Cd2HgZnS4 (space group P3m1) (P3m1 order with 30% unlike pairs) was studied in PET-OMAD-S+D3(BJ) (machine-learned potential), where its shear modulus (Hill average) equals 17.41 GPa, its Young's modulus (Hill average) equals 48.09 GPa, its elastic constant C11 equals 88.80 GPa, its elastic constant C12 equals 57.01 GPa, its elastic constant C13 equals 51.23 GPa and its elastic constant C33 equals 112.8 GPa. Within LDA, LuSiGeNbO₈ (space group I-4m2) is found to have a shear modulus (Hill average) of 96.43 GPa, a Young's modulus (Hill average) of 253.0 GPa, an elastic constant C11 of 406.1 GPa, an elastic constant C12 of 81.80 GPa, an elastic constant C13 of 149.4 GPa and an elastic constant C33 of 463.3 GPa. Within MACE-MPA-0 (machine-learned potential), Mn2PtNi5 (space group Cmmm) is found to have a shear modulus (Hill average) of 100.6 GPa and a Young's modulus (Hill average) of 256.9 GPa. hcp Mg (started as hcp) was studied in EAM (force field), where its shear modulus (Hill average) equals 18.40 GPa, its Young's modulus (Hill average) equals 47.29 GPa, its elastic constant C11 equals 67.34 GPa, its elastic constant C12 equals 26.53 GPa, its elastic constant C13 equals 16.20 GPa and its elastic constant C33 equals 77.25 GPa. Measurements on Mg (P63/mmc) find a shear modulus of 17.3 GPa (A3, 298 K), a Young's modulus of 45 GPa (hexagonal), a C11 of 58.6 GPa (single crystal), a C12 of 25 GPa (hexagonal, single crystal, 298 K, adiabatic), a C13 of 20.8 GPa (single crystal) and a C33 of 61.7 GPa (hexagonal, single crystal, 293 K, ultrasonic). α-Sn was studied in PBEsol, where its shear modulus (Hill average) equals 21.86 GPa, its Young's modulus (Hill average) equals 55.87 GPa, its elastic constant C11 equals 62.32 GPa, its elastic constant C12 equals 31.69 GPa, its elastic constant C44 equals 27.74 GPa and its Poisson's ratio (Hill average) equals 0.278. Experimentally, it has a C11 of 69 GPa (cubic, single crystal), a C12 of 29 GPa (diamond) and a C44 of 36.2 GPa (gray tin). Experimentally, Sn (I41/amd) has a Poisson's ratio of 0.36. Experimentally, Sn (tetragonal (white tin), I41/amd) has a Young's modulus of 53 GPa. Experimentally, Sn (tetragonal, I41/amd) has a shear modulus of 18.4 GPa. Mg3ZnO4 (space group Pm-3m) was studied in PBEsol, where its shear modulus (Hill average) equals 111.4 GPa, its Young's modulus (Hill average) equals 273.8 GPa, its elastic constant C11 equals 288.6 GPa, its elastic constant C12 equals 107.9 GPa and its elastic constant C44 equals 128.2 GPa. SnSe (space group Fm-3m) (on the lattice of GeSe) was studied in PBE, where its shear modulus (Hill average) equals 28.52 GPa, its Young's modulus (Hill average) equals 78.53 GPa, its elastic constant C11 equals 262.8 GPa, its elastic constant C12 equals 27.73 GPa, its elastic constant C44 equals 4.51 GPa and its Poisson's ratio (Hill average) equals 0.377. When unstrained SnSe (α, Pnma) is measured, the shear modulus is 16 GPa, the Young's modulus is 39 GPa and the Poisson's ratio is 0.22. Within GFN1-xTB (tight binding), wurtzite GaP (space group P63mc) is found to have a shear modulus (Hill average) of 39.10 GPa, a Young's modulus (Hill average) of 98.68 GPa, an elastic constant C11 of 125.9 GPa, an elastic constant C12 of 46.18 GPa, an elastic constant C13 of 32.91 GPa and an elastic constant C33 of 146.4 GPa. As measured, GaP (F-43m) has a shear modulus of 55.3 GPa (isotropic average of measured elastic constants). As measured, GaP (zincblende, F-43m) has a Young's modulus of 142.9 GPa (isotropic polycrystal average). Si₃As₄ (space group P-43m) was studied in PET-OMat-S (machine-learned potential), where its shear modulus (Hill average) equals 40.06 GPa, its Young's modulus (Hill average) equals 96.78 GPa, its elastic constant C11 equals 90.23 GPa, its elastic constant C12 equals 37.73 GPa, its elastic constant C44 equals 53.19 GPa and its Poisson's ratio (Hill average) equals 0.208. ordered Ta₀.₅Nb₀.₅N (space group P4/mmm) was studied in SevenNet-l3i5 (machine-learned potential), where its shear modulus (Hill average) equals 31.42 GPa, its Young's modulus (Hill average) equals 91.27 GPa, its elastic constant C11 equals 368.5 GPa, its elastic constant C12 equals 366.8 GPa, its elastic constant C13 equals 219.6 GPa and its elastic constant C33 equals 541.3 GPa. ordered Cd₀.₃₇₅Hg₀.₆₂₅S (space group P3m1) was studied in PET-MAD-S 1.6 (machine-learned potential), where its shear modulus (Hill average) equals 12.70 GPa, its Young's modulus (Hill average) equals 35.43 GPa, its elastic constant C11 equals 75.29 GPa, its elastic constant C12 equals 51.77 GPa, its elastic constant C13 equals 42.62 GPa and its elastic constant C33 equals 83.86 GPa. CuIn2Al3O8 (space group Cm) was studied in MACE-MPA-0 (machine-learned potential), where its shear modulus (Hill average) equals 59.71 GPa, its Young's modulus (Hill average) equals 159.1 GPa, its Poisson's ratio (Hill average) equals 0.332, its longitudinal speed of sound in a polycrystal equals 6.737 km/s, its transverse speed of sound in a polycrystal equals 3.376 km/s and its elastic Debye temperature equals 501.4 K. CdMg₃S₃Se (space group Amm2) was studied in PET-MAD-S 1.6 (machine-learned potential), where its shear modulus (Hill average) equals 18.95 GPa, its Young's modulus (Hill average) equals 51.07 GPa, its Poisson's ratio (Hill average) equals 0.348, its longitudinal speed of sound in a polycrystal equals 5.122 km/s, its transverse speed of sound in a polycrystal equals 2.474 km/s and its elastic Debye temperature equals 286.4 K. Within Tersoff (force field), cubic GaAs is found to have a shear modulus (Hill average) of 38.61 GPa, a Young's modulus (Hill average) of 98.58 GPa, an elastic constant C11 of 123.9 GPa, an elastic constant C12 of 48.32 GPa and an elastic constant C44 of 39.18 GPa. Experimentally, it has a shear modulus of 46.6 GPa, a Young's modulus of 116 GPa, a C11 of 122.1 GPa (zincblende), a C12 of 54 GPa (zincblende, 298 K) and a C44 of 59.4 GPa (at room temperature, on a single crystal). Within PET-OMat-S (machine-learned potential), ScSb (space group P6₃/mmc) is found to have a shear modulus (Hill average) of 11.72 GPa, a Young's modulus (Hill average) of 32.69 GPa and a Poisson's ratio (Hill average) of 0.395. Ni₃Au₂Sb₂ (space group Cm) was studied in MACE-MPA-0 (machine-learned potential), where its shear modulus (Hill average) equals 29.26 GPa, its Young's modulus (Hill average) equals 80.08 GPa, its Poisson's ratio (Hill average) equals 0.368, its longitudinal speed of sound in a polycrystal equals 3.538 km/s, its transverse speed of sound in a polycrystal equals 1.615 km/s and its elastic Debye temperature equals 209.9 K. Ni₃PtGeSi₃ (space group Pm) was studied in PET-OMat-S (machine-learned potential), where its shear modulus (Hill average) equals 59.47 GPa and its Young's modulus (Hill average) equals 158.4 GPa. CsCl-type PbSe was studied in GFN1-xTB (tight binding), where its shear modulus (Hill average) equals 43.99 GPa, its Young's modulus (Hill average) equals 117.9 GPa, its energy relative to the rocksalt structure equals 227.6 meV/atom, its Poisson's ratio (Hill average) equals 0.340, its longitudinal speed of sound in a polycrystal equals 4.162 km/s and its transverse speed of sound in a polycrystal equals 2.049 km/s. As measured, PbSe (Fm-3m) has a Poisson's ratio of 0.28 and a longitudinal speed of sound of 3200 m/s (300 K, ultrasonic pulse-echo). As measured, PbSe (NaCl type, Fm-3m) has a transverse speed of sound of 1760 m/s. As measured, PbSe (clausthalite, Fm-3m) has a shear modulus of 25.9 GPa and a Young's modulus of 66.9 GPa. Zr₂CaBaO₆ (space group Fm-3m) was studied in SevenNet-0 (machine-learned potential), where its shear modulus (Hill average) equals 86.68 GPa, its Young's modulus (Hill average) equals 219.3 GPa, its elastic constant C11 equals 303.4 GPa, its elastic constant C12 equals 81.76 GPa, its elastic constant C44 equals 73.48 GPa and its Poisson's ratio (Hill average) equals 0.265. Within SevenNet-l3i5 (machine-learned potential), InTiO₃ (space group R3c) is found to have a shear modulus (Hill average) of 41.80 GPa, a Young's modulus (Hill average) of 108.2 GPa, an elastic constant C11 of 145.1 GPa, an elastic constant C12 of 58.17 GPa, an elastic constant C13 of 60.78 GPa and an elastic constant C33 of 138.8 GPa. Within PBEsol, Ga3PSb2 (space group I-4m2) (on the lattice of Ga3AsSb2) is found to have a shear modulus (Hill average) of 34.22 GPa, a Young's modulus (Hill average) of 83.41 GPa, an elastic constant C11 of 99.70 GPa, an elastic constant C12 of 15.51 GPa, an elastic constant C13 of 33.06 GPa and an elastic constant C33 of 82.29 GPa. Within PET-OMat-S (machine-learned potential), Ru₃Co₅ (space group P-6m2) is found to have a shear modulus (Hill average) of 115.2 GPa, a Young's modulus (Hill average) of 293.7 GPa, an elastic constant C11 of 394.8 GPa, an elastic constant C12 of 160.3 GPa, an elastic constant C13 of 112.2 GPa and an elastic constant C33 of 398.3 GPa. Within MACE-MPA-0 (machine-learned potential), Ni₃Pd₃Mn₂ (space group P-4m2) is found to have a shear modulus (Hill average) of 68.85 GPa, a Young's modulus (Hill average) of 180.2 GPa, an elastic constant C11 of 207.8 GPa, an elastic constant C12 of 136.2 GPa, an elastic constant C13 of 124.8 GPa and an elastic constant C33 of 225.4 GPa. LiNO₃ (space group R-3c) was studied in PBEsol, where its shear modulus (Hill average) equals 28.68 GPa, its Young's modulus (Hill average) equals 70.63 GPa, its Poisson's ratio (Hill average) equals 0.231, its longitudinal speed of sound in a polycrystal equals 5.819 km/s, its transverse speed of sound in a polycrystal equals 3.440 km/s and its elastic Debye temperature equals 536.7 K. SnGe6Si3 (space group Cm) was studied in MACE-MPA-0 (machine-learned potential), where its shear modulus (Hill average) equals 36.52 GPa and its Young's modulus (Hill average) equals 93.46 GPa. Zr3Si3N8 (space group R-3m) was studied in PET-MAD-S 1.6 (machine-learned potential), where its shear modulus (Hill average) equals 118.3 GPa, its Young's modulus (Hill average) equals 306.0 GPa, its elastic constant C11 equals 421.3 GPa, its elastic constant C12 equals 170.4 GPa, its elastic constant C13 equals 139.2 GPa and its elastic constant C33 equals 477.6 GPa. Zn₂Hg₃CdTe₆ (space group P3m1) was studied in SevenNet-l3i5 (machine-learned potential), where its shear modulus (Hill average) equals 12.71 GPa, its Young's modulus (Hill average) equals 34.10 GPa, its elastic constant C11 equals 51.70 GPa, its elastic constant C12 equals 30.06 GPa, its elastic constant C13 equals 23.13 GPa and its elastic constant C33 equals 68.00 GPa. HgCdSTe (space group Pmm2) was studied in PBE, where its shear modulus (Hill average) equals 13.34 GPa, its Young's modulus (Hill average) equals 36.15 GPa, its Poisson's ratio (Hill average) equals 0.355, its longitudinal speed of sound in a polycrystal equals 3.079 km/s, its transverse speed of sound in a polycrystal equals 1.460 km/s and its elastic Debye temperature equals 155.1 K. TlCsI₃ (space group Pm-3m) was studied in SevenNet-0 (machine-learned potential), where its shear modulus (Hill average) equals 2.62 GPa, its Young's modulus (Hill average) equals 7.30 GPa, its elastic constant C11 equals 17.47 GPa, its elastic constant C12 equals 7.83 GPa, its elastic constant C44 equals 1.70 GPa and its Poisson's ratio (Hill average) equals 0.390. B1 AlN was studied in CHGNet 0.3.0 (machine-learned potential), where its shear modulus (Hill average) equals 135.8 GPa, its Young's modulus (Hill average) equals 336.9 GPa, its elastic constant C11 equals 310.0 GPa, its elastic constant C12 equals 169.0 GPa, its elastic constant C44 equals 210.3 GPa and its Poisson's ratio (Hill average) equals 0.240. Measurements on AlN (P63mc) find a shear modulus of 130 GPa, a Young's modulus of 340 GPa and a Poisson's ratio of 0.237 (ceramic). BAl₂As₃ (space group P3m1) was studied in PET-MAD-S 1.6 (machine-learned potential), where its shear modulus (Hill average) equals 51.95 GPa, its Young's modulus (Hill average) equals 128.5 GPa, its elastic constant C11 equals 146.4 GPa, its elastic constant C12 equals 44.38 GPa, its elastic constant C13 equals 40.28 GPa and its elastic constant C33 equals 195.7 GPa. Within PBE, PbZrSr₂O₆ (space group P4/mmm) (on the lattice of Ba2ZrPbO6) is found to have a shear modulus (Hill average) of 65.29 GPa, a Young's modulus (Hill average) of 163.4 GPa, an elastic constant C11 of 194.1 GPa, an elastic constant C12 of 79.15 GPa and an elastic constant C13 of 55.23 GPa.